{"formula": "Sr5Ta4O15", "sg": "P-3c1, no. 165", "xc": "r²SCAN", "rigidity modulus [GPa]": 73, "modulus of elasticity [GPa]": 185}
{"formula": "AgCu2PSe4", "sg": "I-42m, no. 121", "xc": "HSE", "theoretical band gap [eV]": 1.2}
{"formula": "Ca3Co2O6", "sg": "R-3c, no. 167", "xc": "r²SCAN", "theoretical band gap [eV]": 0.2, "expt.": "Ca3Co2O6 (R-3c): band gap 1.35 eV (film, UV-visible absorption)"}
{"formula": "Ca2PbZrSi2O10", "sg": "P-1, no. 2", "case": "neutral V_O center, O-rich", "xc": "r²SCAN", "formation energy E_f [eV]": 2.0}